Crystal & Symmetry & Case & Theory & Result & observed \\
\hline
In2SbP & P-4m2 & - & PET-OMAD-S (machine-learned potential) & wavenumber of the lowest-lying optical phonon at the Brillouin zone centre (negative if imaginary) 50.09 1/cm & - \\
wurtzite CdO & P63mc & - & GGA-PBEsol & incompressibility 103 GPa & CdO (Fm-3m): bulk modulus 150 GPa (powder, high-pressure X-ray diffraction) \\
antimony(III) iodide & - & free-standing 2D crystal, under an in-plane biaxial strain of -1.6% & r²SCAN & wavenumber of the lowest-lying optical phonon at the Brillouin zone centre (negative if imaginary) 31.32 1/cm & - \\
rhombohedral perovskite BiAlO3 & - & at 2.5 GPa & DFT-LDA & theoretical minimum direct band gap 2.931 eV & - \\